Crystal; Space group; System; Functional; Calculated E_gap [eV]; measured
cubic K2TeBr6; -; -2% [001] uniaxial strain; evGW@r2SCAN; 3.70; unstrained K2TeBr6 (P21/c): optical gap 2.17 eV (optical)
Bi4Te4SeS; P2/m, #10; -; GW (G0W0@r2SCAN); 0.70; -